Simulation summary

At the r2SCAN meta-GGA level, ZrTaPtZn (#99) shows a V/N of 17 Å^3/atom.
According to PET-MAD-S 1.6 (machine-learned potential), Sn6GeSi9 (#160) (-1.5% uniaxial strain along [11-20]) has a V/N of 25 Å^3/atom.
At the EAM (force field) level, gamma′-trinickel aluminide (#221) shows a V/N of 12 Å^3/atom.
In experiments on SnTe (Fm-3m), the volume is 31.55 Å³/atom (diffraction). At the GGA-PBEsol level, cubic tin telluride shows a V/N of 31 Å^3/atom.